Calculated properties

Zr₂InN (P6₃/mmc, #194), Ge-on-In substitution (Ge_In), 1 out of 8
functional: DFT-PBEsol
substitution energy: -0.15 eV

TiNbSiGe (Cm, #8), neutral H in an interstitial position (Hᵢ), pure-element reservoirs, 32-atom supercell
functional: MACE-MPA-0 (machine-learned potential)
defect formation energy: 0.76 eV

LaCI, neutral I vacancy in a sheet, 24-atom cell, from the pure elements
functional: PET-OMat-S (machine-learned potential)
defect formation energy: 2.45 eV

Pt2GeSi (Pmn21), (100) surface, 5.4 Å film
functional: DFT-PBEsol
density of states within about 0.2 eV of the Fermi energy: 0.468 states/eV per atom

Sn₇S₂Se₅ (110) (C2/m, #12), 8.1 Å thick film
functional: SevenNet-l3i5 (machine-learned potential)
γ_surf: 0.20 J m-2

TiOF (0001) (R3̄m, #166), 11.5 Å thick film
functional: MACE-MPA-0 (machine-learned potential)
γ_surf: -0.13 J m-2

WMoS₂Te₂ (P3m1, #156), N-on-S substitution (N_S) (next to 3 Mo), 1 out of 8
functional: rev-vdW-DF2
lattice parameter a: 3.338 angstrom
unit-cell edge length c: 13.26 angstrom
average of the 3 shortest interatomic distances from the doping site: 2.001 angstrom
volumetric strain based on volume per atom: -0.865 %

Ge2Si (Imma), (100) surface, 4.0 Å film, hydrogen-capped
functional: DFT (LDA)
ionization potential (IP): 4.76 eV

trigonal Te (0001), 6.0 Å thick film
functional: DFT-PBE
ionization potential (IP): 5.59 eV
measured: Te (P3121): ionisation energy = 4.9 eV (sum of gap and electron affinity)

ordered Cd₀.₅Hg₀.₅S, (11-20) film, ~8 Å thick
functional: DFT-PBEsol
lattice parameter a: 6.750 angstrom
b-axis length: 7.188 angstrom
average nearest-neighbor distance: 2.477 angstrom
out-of-plane distance between the outermost atoms: 6.593 angstrom

InGa₃Al₂N₆ (P4̄m2, #115), Zn-on-In substitution (Zn_In), 1 out of 4
functional: DFT-PBEsol
remark: doubtful
total magnetic moment per cell: 0.336 μ_B
largest on-site spin moment: 0.063 μ_B

GeC5 (P3m1), (11-20) surface, 8.3 Å film
functional: rev-vdW-DF2
ionization potential (IP): 5.06 eV

rocksalt HfN (001) (Fm3̄m, #225), 6.7 Å thick film
functional: DFT-PBEsol
γ_surf: 1.72 J m-2

ordered Sb₂Se₀.₅Te₂.₅, sheet
functional: DFT-PBE
lattice parameter a: 4.258 angstrom
b-axis length: 7.375 angstrom
out-of-plane distance between the outermost atoms: 7.399 angstrom

Zr₂NbSiN₂ (Cm, #8)
functional: DFT-r2SCAN
computed E_gap: 0.00 eV

PtSnMoSe6 (R3)
functional: rev-vdW-DF2
atomic volume: 23.2 Å3/atom

Ru (Fm-3m)
functional: WC
density of states within about 0.4 eV of the Fermi energy: 1.121 states/eV per atom

SnGeSi (010) (Cm, #8), 8.3 Å layer with hydrogen surface passivation
functional: revPBE+D3(BJ)
CBM depth below vacuum: 3.36 eV

ordered Sn₀.₁Ge₀.₆Si₀.₃ (R3m, #160), Bi-on-Ge substitution (Bi_Ge) (site 3 of 6), 1 out of 18
functional: GFN1-xTB (tight binding)
density of states within about 0.4 eV of the Fermi energy: 0.169 states/eV per atom

ScZnAlO₄ (R3m, #160)
functional: DFT-PBEsol
frequency of the lowest Γ-point optical mode (negative values denote imaginary frequencies): 94.16 cm-1
⟨ε∞⟩: 4.230

L12 Fe3Ni (Pm-3m), (111) surface, 8.1 Å film
functional: DFT-PBEsol
density of states within about 0.2 eV of the Fermi energy: 1.304 states/eV per atom
spin polarization around the Fermi energy: -20.50 %
largest on-site spin moment: 2.601 μ_B

full-Heusler Co₂FeAl (110), 8.0 Å thick film
functional: DFT-PBE
computed E_gap: 0.00 eV

ordered Ge₀.₂₅Si₀.₇₅O₂ (Immm, #71), neutral Ge on the Si site (Ge_Si) (site 2 of 2), pure-element reservoirs, 36-atom supercell
functional: revPBE+D3(BJ)
remark: doubtful: it includes the strain energy of another functional's geometry
defect formation energy: 3.50 eV

Sc₂O₃ (R3̄c, #167)
functional: MACE-MPA-0 (machine-learned potential)
Hill-averaged shear modulus GH: 83.24 GPa
VRH Young's modulus: 213.5 GPa
elastic modulus C11: 299.1 GPa
elastic modulus C12: 133.4 GPa
elastic modulus C13: 97.60 GPa
elastic modulus C33: 234.1 GPa
measured: Sc2O3 (Ia-3): Young's modulus = 228 GPa (polycrystal, 99.8% dense, ultrasonic pulse-echo); Sc2O3 (cubic, Ia-3): shear modulus = 90 GPa (293 K)

hexagonal CdS (112̄0), 8.4 Å thick film
functional: PBE+D4
computed smallest direct gap: 1.847 eV
measured: bulk CdS (P63mc): band gap = 2.42 eV

wurtzite ZnSe (P63mc), (10-10) surface, 14.0 Å film
functional: Stillinger-Weber (force field)
γ_surf: 0.82 J m-2
measured: ZnSe (F-43m): surface energy = 0.6 J/m² ((110) face, fracture energy, fracture experiments)

AlB2P2Sb (P3m1), (11-20) surface, 3.6 Å film
functional: rSCAN
CBM depth below vacuum: 4.10 eV

Si₂GeO₆ (C222, #21)
functional: DFT-PBEsol
calculated density: 2.830 g/cm³
average nearest-neighbor distance: 1.630 angstrom
lattice parameter a: 5.143 angstrom
b-axis length: 9.047 angstrom
unit-cell edge length c: 5.670 angstrom
Si–neighbour distance averaged over the 4 closest atoms: 1.618 angstrom

TiS2 (P63/mmc), sheet, 1 layer
functional: DFT-HSE06
computed smallest direct gap: 2.119 eV

CdZrCSe (P3m1, #156)
functional: DFT (LDA)
remark: doubtful: it includes the strain energy of another functional's geometry
formation energy from the elements: 0.14 eV/atom

BaTl₂ (101̄0) (P6₃/mmc, #194), 18.2 Å thick film
functional: DFT-PBEsol
workfunction: 3.96 eV

InGa2Al2As5 (Cm), (010) surface, 4.1 Å film
functional: DFT (LDA)
ionization potential (IP): 5.43 eV